DFT results

Calculations on trigonal Mn-Fe compound MnFe2 (P-3m1, no. 164) (+1.5% (0001) biaxial strain) with GGA-PBE yield an average volume per atom of 12 A^3/atom.
With r²SCAN, we obtain for cubic KNbO3 (uniaxially strained by +1.2% along [111]) an average volume per atom of 13 A^3/atom. Experiment gives unstrained KNbO3 (P4mm) a volume of 12.98 Å³/atom (diffraction).
With Stillinger-Weber (force field), we obtain for rhombohedral ordered Cd0.5Zn0.5Te (R3m, no. 160) an average volume per atom of 31 A^3/atom.
Calculations on trigonal Cd5HgS6 (cadmium mercury sulfide) (P3m1, no. 156) with r²SCAN yield an average volume per atom of 26 A^3/atom.
With EAM (force field), we obtain for cubic Pd-Fe compound PdFe (Pm-3m, no. 221) (at a pressure of 7.5 GPa) an average volume per atom of 13 A^3/atom.
With GGA-PBEsol, we obtain for rhombohedral Pb2HfTiO6 (lead hafnium titanium oxide) (R3m, no. 160) an average volume per atom of 13 A^3/atom.
With PET-OMAD-S (machine-learned potential), we obtain for Cd2HgSTe2 (Imm2) (+0.8% uniaxial strain along [001]) an average volume per atom of 31 A^3/atom.
With PET-OMat-S (machine-learned potential), we obtain for monoclinic ordered Hf0.5Zr0.5O2 (P21/m, no. 11) (uniaxially strained by +1% along [100]) an average volume per atom of 11 A^3/atom.
Calculations on HfZr3O8 (Amm2) with PET-MAD-S 1.6 (machine-learned potential) yield an average volume per atom of 11 A^3/atom.
Calculations on tetragonal NaAlTe2 (sodium aluminum telluride) (I4/mcm, no. 140) (-0.5% (001) biaxial strain) with GGA-PBEsol yield an average volume per atom of 28 A^3/atom.
Calculations on rhombohedral ordered Ge1.5Si1.5N4 (R3, no. 146) with GGA-PBE yield an average volume per atom of 11 A^3/atom.
With GGA-PBE, we obtain for monoclinic CdP2O6 (C2/c, no. 15) an average volume per atom of 14 A^3/atom. Measurements on CdP2O6 (Pbca) find a volume of 12.86 Å³/atom (diffraction).
With PET-OMat-S (machine-learned potential), we obtain for rhombohedral ZnSiAs2 (R3m, no. 160) an average volume per atom of 23 A^3/atom.
Calculations on monoclinic Ag-Cu-In compound Ag3Cu3In2 (Pm, no. 6) with PET-OMAD-S (machine-learned potential) yield an average volume per atom of 16 A^3/atom.
Calculations on IrRhPt6 (P-6m2) (-2.4% biaxial strain in the (0001) plane) with r²SCAN yield an average volume per atom of 15 A^3/atom.
Calculations on tetragonal KLaSn2O6 (potassium lanthanum tin oxide) (P4/mmm, no. 123) (+1% (110) biaxial strain) with PBEsol+SOC yield an average volume per atom of 14 A^3/atom.
Calculations on tetragonal Re6SnGeC2 (P4/mmm, no. 123) with PET-OMat-S (machine-learned potential) yield an average volume per atom of 14 A^3/atom.
Calculations on cubic Mg-Ag-Zn-Sn compound MgAgZnSn (F-43m, no. 216) with SevenNet-l3i5 (machine-learned potential) yield an average volume per atom of 20 A^3/atom.
Calculations on Sr2PbO4-type Cd2SnO4 with GGA-PBE yield an average volume per atom of 13 A^3/atom. In the lab, Cd2SnO4 (Pbam) shows a volume of 12.51 Å³/atom (diffraction).
With GGA-PBE, we obtain for cubic NiSi2 (nickel silicide) (Fm-3m, no. 225) (uniaxially strained by +3.6% along [001]) an average volume per atom of 14 A^3/atom. Experimentally, unstrained NiSi2 (Fm-3m) has a volume of 13.17 Å³/atom (diffraction).
Calculations on tetragonal Ta-Mo compound TaMo3 (P4/mmm, no. 123) with EAM (force field) yield an average volume per atom of 16 A^3/atom.
With GGA-PBE, we obtain for monoclinic Pb2O3 (lead oxide) (P21/c, no. 14) (uniaxially strained by +2.4% along [100]) an average volume per atom of 17 A^3/atom. Experiment gives unstrained Pb2O3 (P21/c) a volume of 15.28 Å³/atom (diffraction).
Calculations on orthorhombic Nb-Ta-Al compound NbTa2Al6 (C222, no. 21) with MACE-MPA-0 (machine-learned potential) yield an average volume per atom of 17 A^3/atom.
With GGA-PBEsol, we obtain for trigonal GaAlCO (P3m1, no. 156) (at a pressure of 10 GPa) an average volume per atom of 11 A^3/atom.
With GGA-PBE, we obtain for trigonal MgZn2O3 (magnesium zinc oxide) (P3m1, no. 156) (+1.5% (0001) biaxial strain) an average volume per atom of 13 A^3/atom.
With GGA-PBE, we obtain for L12 TiZn3 (Pm-3m, no. 221) an average volume per atom of 15 A^3/atom. As measured, it has a volume of 15.20 Å³/atom (diffraction).
Calculations on monoclinic ordered Si2.5Ge0.5C2 (Cm, no. 8) (uniaxially strained by -0.5% along [100]) with GGA-PBE yield an average volume per atom of 12 A^3/atom.
Calculations on Ga3PAs2 (P63mc) with PET-MAD-S 1.6 (machine-learned potential) yield an average volume per atom of 22 A^3/atom.
Calculations on trigonal ordered Mg0.5Zn0.5O (P-3m1, no. 164) with PBEsol+U+D4 yield an average volume per atom of 9 A^3/atom.
Calculations on monoclinic SnHfS2Se2 (P2/m, no. 10) with PBE+D3(BJ) yield an average volume per atom of 24 A^3/atom.
Calculations on rhombohedral YInGa2O6 (yttrium indium gallium oxide) (R3, no. 146) with GGA-PBEsol yield an average volume per atom of 12 A^3/atom.
With MACE-MPA-0+D3(BJ) (machine-learned potential), we obtain for monoclinic ordered Hg0.5Zn0.5S (Cm, no. 8) (uniaxially strained by +3% along [010]) an average volume per atom of 23 A^3/atom.